Q: What does r2SCAN give for YZnSn₂ (P4/nmm) (under biaxial strain of -0.5% in the (001) plane)?
A: The lattice parameter a is 4.315 Å, the lattice parameter c is 9.941 Å, the crystallographic density D_x is 7.029 g cm⁻³, the ⟨d_NN⟩ is 2.938 Å, the shortest Sn–neighbor distance in the first coordination shell is 2.783 Å and the maximum distance from Sn to its first-shell neighbors is 3.291 Å.

Task: estimate the HSE06 result for MgNb₂Ni₃ (P4/mmm).
Answer: E_f -0.10 eV per atom

Task: estimate the PBEsol result for Hf₂InO (R3m).
Answer: Θ_D (elastic) 265.9 K

Q: What does LDA give for RuLiZn₂ (Fm-3m)?
A: The mean atomic volume is 12.4 Å3/atom.

Q: What does LDA give for LaYAgMg (P4mm)?
A: The electronic density of states near the Fermi level (within about 0.2 eV) is 1.055 states/eV per atom and the Fermi velocity averaged over the Fermi surface is 2.476 10⁵ m/s.

Task: estimate the LDA result for MgScIrCu (F-43m).
Answer: E_f -0.48 eV per atom

Task: estimate the SOGGA11 result for Sn₄GeSe₅ (I4) (remark: doubtful: the gap is so narrow that the bands may be inverted).
Answer: reciprocal of the direction-averaged inverse hole effective mass 0.110 m_0

Task: estimate the PBEsol+DMFT result for Ti3GaN (Pm-3m).
Answer: largest persistent d-electron local moment in the paramagnet 0.220 Bohr magnetons, maximum equal-time d-shell moment 1.605 Bohr magnetons and quasiparticle mass enhancement 1.285

Task: estimate the r2SCAN result for SrZn₂Ga (R-3m).
Answer: electronic density of states near the Fermi level (within about 0.2 eV) 0.470 states/eV per atom, Fermi velocity averaged over the Fermi surface 6.571 10⁵ m/s, Hill-averaged shear modulus G_H 23.45 GPa, Hill-averaged Young's modulus 60.39 GPa, Poisson's ratio (Voigt–Reuss–Hill average) 0.288 and longitudinal wave velocity of the polycrystalline aggregate 3.863 km/s

Task: estimate the PBEsol result for LiYAg₂P₂ (P-3m1) (remark: without LO-TO splitting).
Answer: top zone-centre optical mode 346 cm^-1

Q: What does r2SCAN give for AgHfPd (P4/nmm)?
A: The E_f is -0.41 eV per atom.

Task: estimate the CAM-B3LYP result for Cu₂HgTiSSe₃ (Cm).
Answer: mean atomic volume 23.3 Å3/atom

Q: What does HSE06 give for Pb3HgSeTe3 (Amm2)?
A: The E_f is -0.39 eV per atom.

Q: What does r2SCAN give for 2H-SiC (P6₃mc) (under biaxial strain of +2.4% in the (11-20) plane)?
A: The strain energy is 20.80 meV per atom and the mean in-plane stress (negative in compression) is 12.94 GPa.

Q: What does r2SCAN+rVV10 give for ZrSeTe (C2/m) (-0.8% uniaxial strain parallel to [100])?
A: The lattice parameter a is 14.39 Å, the unit cell dimension b is 3.899 Å, the lattice parameter c is 6.730 Å, the crystallographic density D_x is 5.796 g cm⁻³, the ⟨d_NN⟩ is 2.755 Å and the shortest Se–neighbor distance in the first coordination shell is 2.678 Å.

Task: estimate the HSE12+SOC result for LaCu₄Zn₂ (I4/mmm).
Answer: theoretical energy gap 0.00 eV

Q: What does rVV10 give for P2Se3 (P-3m1) (remark: without LO-TO splitting)?
A: The top zone-centre optical mode is 334 cm^-1.

Q: What does PBEsol give for Ba2HfZrN4 (I-4)?
A: The static dielectric constant ε_0 is 16.6.

Q: What does PBEsol give for Ti₂Pt₂Ni₂InAl (P-4m2) (remark: without LO-TO splitting)?
A: The top zone-centre optical mode is 329 cm^-1.

Q: What does r2SCAN give for cadmium thiogallate (CdGa₂S₄)?
A: The crystallographic density D_x is 3.952 g cm⁻³, the ⟨d_NN⟩ is 2.322 Å, the lattice parameter a is 5.595 Å, the lattice parameter c is 10.20 Å and the Cd-site bond length averaged over the 4 nearest neighbours is 2.547 Å.
As measured, CdGa2S4 (I-4) has a density of 3.97 g/cm³ (defect chalcopyrite, 298 K) and a = 5.577, c = 10.08 Å (thiogallate).

Q: What does r2SCAN+rVV10 give for Sn₂PtS₃Se₃ (Cm) ((001) in-plane biaxial strain of +2%, no out-of-plane cell relaxation)?
A: The theoretical direct band gap is 1.387 eV.

Q: What does PET-MAD-S 1.6 (machine-learned potential) give for Cs₂Cu₂Cl₂IBr (Amm2) (remark: without LO-TO splitting)?
A: The top zone-centre optical mode is 244 cm^-1.

Task: estimate the rVV10 result for HfZrZnIn (I4/mmm) (at 5 GPa).
Answer: electronic density of states near the Fermi level (within about 0.2 eV) 0.814 states/eV per atom

Task: estimate the DD-r2SCANH result for Mg₂CuAlSe₄ (I-42m) (under biaxial strain of +1.5% in the (100) plane).
Answer: theoretical energy gap 3.22 eV

Task: estimate the HSE06 result for TaNbMoRh (P4mm) (remark: without LO-TO splitting).
Answer: top zone-centre optical mode 263 cm^-1

Q: What does HSE06 give for LaMn2Sb2 (P-3m1)?
A: The mean atomic volume is 27.4 Å3/atom.

Q: What does r2SCAN+SOC give for BaSrZn₂Sn₂ (P-3m1)?
A: The mean atomic volume is 29.9 Å3/atom.

Task: estimate the HSE06 result for Ag5Au (Pmmm).
Answer: mean atomic volume 17.7 Å3/atom

Q: What does WC give for La₂TeS (P6₃/mmc)?
A: The E_f is -1.96 eV per atom.

Q: What does rVV10 give for GeAsSe (Pnna) (+2.25% uniaxial strain parallel to [010])?
A: The mean atomic volume is 26.9 Å3/atom.
In experiments on unstrained GeAsSe (Pnna), the volume is 24.94 Å³/atom (diffraction).

Task: estimate the r2SCAN result for SrMg5N2Sb2 (I4/mmm).
Answer: E_f -0.76 eV per atom

Task: estimate the HSE06 result for SrInSnH (P3m1).
Answer: theoretical energy gap 0.76 eV